Computed values

C10H18Br2N4S2Sn (space group P-1, No. 2), at 6 GPa | r2SCAN+D3(BJ) | unit cell dimension a 6.289 Å | b-axis length 6.782 Å | unit-cell parameter c 8.204 Å | crystal density 2.727 g/cm³ | mean distance to the closest neighbouring atom 1.205 Å | minimum first-shell distance around C 1.067 Å; vs expt.: C10H18Br2N4S2Sn (P-1): a = 8.641, b = 7.236, c = 7.337 Å (293 K, X-ray diffraction, on the paper's own axes)
ZrMo2O8 (zirconium(IV) molybdate) (space group C2/m, No. 12), +0.8% uniaxial strain along [001] | vdW-DF-cx | hole effective mass (harmonic mean over directions) 2.190 m0
GaAuSc (space group P-62m, No. 189) | GGA-PBEsol | density of states within about 0.2 eV of the Fermi energy 0.269 states/eV per atom | G_VRH 62.02 GPa | VRH Young's modulus 158.2 GPa | elastic modulus C11 209.1 GPa | elastic modulus C12 76.05 GPa | elastic modulus C13 88.37 GPa
Al2FeVMn2Ti2 (space group P-4m2, No. 115) | optB86b-vdW (remark: doubtful) | net magnetic moment μ 0.67 μB per atom